At the r²SCAN+rVV10 level, V_La⁰ in LaAuSb2 (space group P4/nmm, No. 129) shows a net magnetic moment of the vacancy supercell relative to the pristine supercell of 0.00 Bohr magnetons. According to r²SCAN+U+rVV10, CuGeO3 (space group P21/c) has a formation energy from the elements of -1.42 eV atom⁻¹. At the r2SCAN meta-GGA level, the MoBe (021) surface (space group Cmcm, No. 63) shows an E_vac − EF of 4.73 eV. According to r2SCAN meta-GGA, ordered RhIn0.2Al0.8 (space group P4/mmm, No. 123) has a G of 103 GPa and a Young's modulus of 264 GPa. According to the RPA on the rivals' mixture (on r²SCAN's orbitals), Hf6CN5 (space group C2/m, No. 12) has an E_RPA(compound) − E_RPA(competing phases) of 7 meV/atom. According to rev-vdW-DF2, NbS3-HP (space group P21/m, No. 11) has a density of 4.21 g/cm3, an E_compound − E_competing phases of -47 meV/atom and a Fermi-level density of states of 0.12 per eV per atom. Experimentally, NbS3 (distorted ZrSe3 type, P-1) has a density of 4.143 g/cm³. According to r2SCAN meta-GGA, Al2VO5 (space group C2/c, No. 15) has a formation energy from the elements of -3.01 eV atom⁻¹. According to r²SCAN+rVV10, NaSmCoWO6 (space group P21, No. 4) has a formation energy from the elements of -2.56 eV atom⁻¹. According to DD-RSH-CAM with spin-orbit coupling, In3AsSe6 (space group Pm, No. 6) has a calculated minimum direct energy gap less the fundamental gap with the dielectric-dependent range-separated hybrid DD-RSH-CAM of 0.47 eV. At the DFT (PBEsol) level, corundum-type Ga2O3 shows a B0 of 220 GPa. Experiment gives Ga2O3 (R-3c) a bulk modulus of 220 GPa (powder, synchrotron X-ray diffraction in a diamond-anvil cell). At the r2SCAN meta-GGA level, the α-GeTe (11-20) surface (space group R3m, No. 160) shows a surface energy of 0.34 J/m^2. At the r2SCAN meta-GGA level, Sm2W3Si4 (space group P21/c, No. 14) shows a cell volume per atom of 17.1 Å3/atom. According to evGW0 from r²SCAN, Bi4MgTe7 (space group P-3m1, No. 164) has a lowest direct quasiparticle bandgap at the evGW₀ level of 0.90 eV. According to r2SCAN meta-GGA, the RuIn2 (331) surface (space group Fm-3m, No. 225) has an E_vac − EF of 4.29 eV. According to r2SCAN meta-GGA, La2NiIr (space group Amm2, No. 38) has a total magnetic moment per atom of 0.00 μB/atom. At the derived from HSE06, and from the study of self-trapping (r²SCAN+rVV10, with the carrier's self-interaction removed), with any spin-orbit correction level, C6H6ON2S2 (space group P21/c, No. 14) shows a calculated bandgap with any SOC correction, minus the depth of the hole polaron level of 1.78 eV. At the DD-RSH-CAM level, Mg3CdSe4 (space group P-43m) shows a calculated band gap energy Eg from DD-RSH-CAM of 3.85 eV. At the the study of a defect (r²SCAN+rVV10, against HSE06's band edges) level, Co_Al in AgCd2AlTe4 (space group I-42m, No. 121) shows a mid-gap defect formation energy in the most favourable chemical-potential limit of 0.62 eV. At the r2SCAN meta-GGA level, the (11-21) surface of HfFeGe (space group P-62m) shows a DFT-r2SCAN adsorption energy of atomic hydrogen of -1.112 eV. According to HSE06+D3, ZnGaPS (space group R3m, No. 160) has a calculated Eg^dir of 2.95 eV, a calculated band-gap energy (incl. SOC) of 2.76 eV, a density of 4.21 g/cm3 and an E_compound − E_competing phases of 29 meV/atom. At the r2SCAN meta-GGA level, the Pd4Ag3 (10-17) surface (space group R-3m, No. 166) shows an Ead (intact O2, r2SCAN) of -0.77 eV. According to r2SCAN meta-GGA, the Sc5As2Se (011) surface (space group Pnma, No. 62) (remark: on (011), next to Sc) has a r2SCAN E_act for H2_ads dissociation of 0.01 eV, a r²SCAN co-adsorption energy of adjacent H2 fragments of -1.57 eV and an energy of the H2 dissociation transition state with the r2SCAN functional of -0.26 eV. At the r²SCAN+U level, RuW7Si16O48 (space group C2, No. 5) shows a cell volume per atom of 12.2 Å3/atom. According to r2SCAN meta-GGA, Y4Zn3Al (space group Pmmm, No. 47) has a B0 of 66 GPa.